DFT (r2SCAN) gives GaPtZrLi (#216) a cell parameter a of 6.310 Å, a ρ of 9.598 g/cm3, an avg. NN distance rNN of 2.732 Å and a minimum interatomic distance of 2.732 Å.
Measurements on ZnCu2SiSe4 (Pmn21) find a = 7.83, b = 6.737, c = 6.449 Å (295 K, X-ray powder diffraction, on the paper's own axes). hybrid DFT (HSE06) predicts that ZnCu2SiSe4 (#31) has a cell parameter a of 7.777 Å, a b of 6.832 Å and a c lattice constant of 6.483 Å.
DFT (r2SCAN) predicts that a zirconium-for-titanium substitution in TaTiN (#156) (25% Zr substitution) has a cell parameter a of 3.062 Å, a c lattice constant of 4.906 Å, an average distance from the impurity site to the 3 nearest atoms of 2.208 Å and a volume change per atom of 3.847 %.
DFT (r2SCAN) predicts that a cobalt-for-gallium substitution in wurtzite GaP (#186) (1/18 substitution) has a cell parameter a of 3.826 Å, a c lattice constant of 6.328 Å, an average distance from the impurity site to the 4 nearest atoms of 2.259 Å and a volume change per atom of -0.973 %.
DFT (r2SCAN) gives O substituting for Se (site 3 of 3) in MgCu2SiSe4 (Pmn21) (1 in 16) a cell parameter a of 7.832 Å, a b of 6.824 Å, a c lattice constant of 6.429 Å, an average distance from the impurity site to the 4 nearest atoms of 2.246 Å and a volume change per atom of -2.253 %.
DFT (PBEsol) gives a hafnium-for-molybdenum substitution (next to 1 Mo, 3 Ta and 4 W) in Mo4W3Ta2 (#164) (1/16 substitution) a cell parameter a of 4.479 Å, a c lattice constant of 8.279 Å, an average distance from the impurity site to the 8 nearest atoms of 2.788 Å and a volume change per atom of 0.758 %.
DFT (r2SCAN) predicts that Au substituting for Ag (5-fold site) in Ag6GeSO8 (I41/amd) (1 in 12) has a cell parameter a of 6.978 Å, a c lattice constant of 18.38 Å, an average distance from the impurity site to the 2 nearest atoms of 2.036 Å and a volume change per atom of 0.344 %.
DFT (PBEsol) gives K2SnF6 (P-3m1) a cell parameter a of 5.880 Å, a c lattice constant of 4.644 Å, a ρ of 3.712 g/cm3, an avg. NN distance rNN of 2.155 Å and a mean K–neighbor distance (12 nearest neighbors) of 2.929 Å.